Simulation summary

Calculations on the Ca-Au compound CaAu5 [P6/mmm, #191] with r²SCAN yield a lattice parameter a of 5.557 angstrom and a unit-cell parameter c of 4.630 angstrom. With r²SCAN, we obtain for Mo substituting for Ta in Heusler AlCo2Ta (1/8 substitution) a lattice parameter a of 5.915 angstrom, an average distance from the dopant site to its 8 nearest neighbors of 2.545 angstrom and a ΔV_atom/V_atom of -0.331 %. With r²SCAN, we obtain for Sb substituting for Sn (next to 1 Pt and 1 Sn) in Sr-Pt-Sn compound Sr3PtSn3 [P-1, #2] (1/12 substitution) a lattice parameter a of 4.832 angstrom, a b lattice parameter of 6.364 angstrom, a unit-cell parameter c of 15.11 angstrom, an average distance from the dopant site to its 2 nearest neighbors of 2.898 angstrom and a ΔV_atom/V_atom of -0.234 %. Calculations on W substituting for Y in AlB2-type B2Y (1/18 substitution) with r²SCAN yield a lattice parameter a of 3.277 angstrom, a unit-cell parameter c of 3.829 angstrom, an average distance from the dopant site to its 12 nearest neighbors of 2.610 angstrom and a ΔV_atom/V_atom of -2.272 %. With r²SCAN, we obtain for Zr substituting for Y (next to 4 P) in Y4AsP2 [P21/m] (1 in 16) a lattice parameter a of 3.964 angstrom, a b lattice parameter of 13.21 angstrom, a unit-cell parameter c of 6.792 angstrom, an average distance from the dopant site to its 4 nearest neighbors of 2.695 angstrom and a ΔV_atom/V_atom of -1.406 %. With r²SCAN, we obtain for Mg substituting for Ir in D019 WIr3 [P63/mmc] (1 in 18) a lattice parameter a of 5.517 angstrom, a unit-cell parameter c of 4.407 angstrom, an average distance from the dopant site to its 12 nearest neighbors of 2.753 angstrom and a ΔV_atom/V_atom of 0.447 %. With r²SCAN, we obtain for Y2CrPt3Si4 [P-4m2] a lattice parameter a of 4.079 angstrom and a unit-cell parameter c of 10.25 angstrom. Calculations on Ru substituting for Fe in CuFeI4 [C2] (1 in 6) with r²SCAN yield a lattice parameter a of 8.955 angstrom, a b lattice parameter of 11.29 angstrom, a unit-cell parameter c of 6.269 angstrom and a ΔV_atom/V_atom of 0.072 %. With r²SCAN, we obtain for Pt substituting for Ni (site 4 of 4) in GeNi9Sb2 [P4/mmm, #123] (Pt doping level: 5.56%) a lattice parameter a of 3.676 angstrom, a unit-cell parameter c of 10.94 angstrom, an average distance from the dopant site to its 12 nearest neighbors of 2.632 angstrom and a ΔV_atom/V_atom of 2.150 %. With HSE, we obtain for F substituting for O (site 3 of 7) in potassium molybdenum oxide K2Mo2O7 [P-1, #2] (1/28 substitution) a lattice parameter a of 6.996 angstrom, a b lattice parameter of 7.325 angstrom, a unit-cell parameter c of 7.654 angstrom, an average distance from the dopant site to its nearest neighbor of 2.012 angstrom and a ΔV_atom/V_atom of 0.328 %. Calculations on the Ca-Rh-In compound Ca2RhIn3 [R-3m, #166] with r²SCAN yield a lattice parameter a of 5.917 angstrom and a unit-cell parameter c of 13.82 angstrom. Calculations on La6RuTe5 [C2/m] with r²SCAN yield a lattice parameter a of 7.986 angstrom, a b lattice parameter of 13.60 angstrom, a unit-cell parameter c of 7.938 angstrom, a crystallographic density Dx of 6.454 g/cm3, a mean nearest-neighbour (NN) spacing of 3.047 angstrom and a lattice angle β of the conventional cell of 110.2 degrees. Calculations on Y6Ge2Se3S [P-1] with r²SCAN yield a lattice parameter a of 4.085 angstrom, a b lattice parameter of 8.199 angstrom and a unit-cell parameter c of 9.159 angstrom. Calculations on Al substituting for Ga (site 4 of 6) in Ga6S2SeTe3 [Cm, #8] (1/18 substitution) with r2SCAN+D3(BJ) yield a lattice parameter a of 17.72 angstrom, a b lattice parameter of 3.878 angstrom, a unit-cell parameter c of 10.12 angstrom, an average distance from the dopant site to its 4 nearest neighbors of 2.582 angstrom and a ΔV_atom/V_atom of 0.241 %. Calculations on Mn substituting for Sn in lanthanum tin oxide La5Sn3O [P6_3/mcm, #193] (1/12 substitution) with GGA-PBEsol yield a lattice parameter a of 9.335 angstrom, a unit-cell parameter c of 6.535 angstrom, an average distance from the dopant site to its 13 nearest neighbors of 3.489 angstrom and a ΔV_atom/V_atom of -1.774 %. With r²SCAN, we obtain for CdS2Se2Zn3 [Cm, #8] a lattice parameter a of 13.27 angstrom, a b lattice parameter of 3.983 angstrom and a unit-cell parameter c of 6.912 angstrom. With r²SCAN, we obtain for Zn substituting for Ag in silver copper indium telluride AgCuIn2Te4 [I-42m, #121] (1/4 substitution) a lattice parameter a of 6.398 angstrom, a unit-cell parameter c of 12.59 angstrom, an average distance from the dopant site to its 4 nearest neighbors of 2.703 angstrom and a ΔV_atom/V_atom of 0.333 %. Calculations on I2Na4O [I4/mmm, #139] with HSE yield a lattice parameter a of 4.655 angstrom, a unit-cell parameter c of 16.05 angstrom, a crystallographic density Dx of 3.456 g/cm3, a mean nearest-neighbour (NN) spacing of 2.575 angstrom and a minimum interatomic distance of 2.259 angstrom. When it is measured, a = 4.677, c = 16.02 Å (Guinier X-ray powder diffraction). Calculations on La2Mn2O3Se2 [I4/mmm, #139] with GGA-PBEsol (remark: not the ground state) yield a lattice parameter a of 4.031 angstrom, a unit-cell parameter c of 18.70 angstrom, a crystallographic density Dx of 6.488 g/cm3, a mean nearest-neighbour (NN) spacing of 2.321 angstrom and a minimum interatomic distance of 2.015 angstrom. In experiments on La2Mn2O3Se2 (I4/mmm), a = 4.139 Å (powder, 295 K, combined X-ray and neutron Rietveld refinement). With GGA-PBEsol, we obtain for Hg substituting for Cu in potassium sodium copper fluoride K2NaCuF6 [Fm-3m, #225] (1/4 substitution) a lattice parameter a of 8.343 angstrom, an average distance from the dopant site to its 6 nearest neighbors of 2.155 angstrom and a ΔV_atom/V_atom of 4.177 %. With r²SCAN, we obtain for As substituting for Se in a sheet of gallium selenide GaSe (1/18 substitution) a lattice parameter a of 3.785 angstrom, a thickness between the outermost atoms of 4.758 angstrom, an average distance from the dopant site to its 3 nearest neighbors of 2.405 angstrom and a per-atom area change ΔA/A0 of 0.866 %. With HSE, we obtain for P substituting for O (3-fold site) in M-type LuO4Ta (1/16 substitution) a lattice parameter a of 7.106 angstrom, a b lattice parameter of 11.15 angstrom, a unit-cell parameter c of 5.137 angstrom, an average distance from the dopant site to its nearest neighbor of 2.426 angstrom and a ΔV_atom/V_atom of 5.495 %. With r²SCAN, we obtain for Ag substituting for Pd in PdCuZn2 [P4/mmm] (1 in 8) a lattice parameter a of 3.863 angstrom, a unit-cell parameter c of 3.588 angstrom, an average distance from the dopant site to its 12 nearest neighbors of 2.694 angstrom and a ΔV_atom/V_atom of 0.771 %. With r²SCAN, we obtain for the Fe-Cu-Al compound FeCu2Al4 [Fmmm, #69] a lattice parameter a of 5.700 angstrom, a b lattice parameter of 5.752 angstrom, a unit-cell parameter c of 11.69 angstrom, a crystallographic density Dx of 5.040 g/cm3, a mean nearest-neighbour (NN) spacing of 2.443 angstrom and a mean nearest-neighbour (NN) distance of aluminum for a coordination number of 11 of 2.660 angstrom.